DFT results

Mn2AcP2 in I4/mmm, tetragonal
functional: DFT-r2SCAN
total magnetic moment per atom: 0.00 μB per atom

Cd2SrO3 in C2/m, monoclinic
functional: DFT-r2SCAN
total magnetic moment per atom: 0.00 μB per atom

Be4MoTi in P63/mmc, hexagonal
functional: DFT-PBEsol
bulk elastic modulus: 164 GPa

Cu4(SO4)Te in P-1
functional: r²SCAN+rVV10
calculated density: 5.86 g/cc
formation energy with respect to competing phases: 65 meV/atom
E_coh per atom: 4.06 eV atom⁻¹
N(E_F): 0.16 per eV per atom

Co4Mn3Ge in P4/mmm, tetragonal
functional: DFT-r2SCAN
calculated density: 8.55 g/cc
formation energy with respect to competing phases: 36 meV/atom
E_coh per atom: 4.25 eV atom⁻¹
N(E_F): 0.51 per eV per atom

VFeO3 in R32, rhombohedral
functional: DFT-HSE06
E_f: -2.25 eV atom⁻¹

Nb2VSe8S in P21/m
functional: r²SCAN+rVV10
E_f: -0.76 eV atom⁻¹

Fe2Ti2C in Fd-3m, cubic
functional: DFT-r2SCAN
volume per atom: 12.3 Å^3/atom

PtCa5Si2 in I4/mcm, tetragonal
functional: DFT-PBEsol
shear modulus: 19 GPa
modulus of elasticity: 49 GPa

IrTa2O7 in C2/c
functional: r²SCAN+rVV10
maximum local magnetic moment: 0.25 μB
net magnetization: 0.00 T
magnitude of the spin polarisation P at the Fermi energy: 0.00 %
energy gain of the FM state over the most stable alternative spin configuration: -12 meV per magnetic atom

Nb3V2Mn7 in R3m
functional: DFT-r2SCAN
E_f: -0.01 eV atom⁻¹

Bi in R-3c
functional: r²SCAN+rVV10
volume per atom: 34.1 Å^3/atom
lab value: Bi (R-3m): volume = 35.38 Å³/atom (diffraction)

WTiO4 in P2/m, monoclinic
functional: a test of r²SCAN+U's magnetic order (no splitting calculated)
remark: not an altermagnet
mean altermagnetic spin-splitting energy calculated with the HSE06 hybrid functional: 0.000 eV

ZnY2GeO6 in Ibca, orthorhombic
functional: DFT-r2SCAN
calculated density: 5.57 g/cc
formation energy with respect to competing phases: 50 meV/atom
E_coh per atom: 5.88 eV atom⁻¹

GaAg3SrSe4 in Pca21, orthorhombic
functional: DFT-r2SCAN
E_f: -0.80 eV atom⁻¹

Rh6MgCu7O14 in R-3, rhombohedral
functional: DFT-r2SCAN
bulk elastic modulus: 173 GPa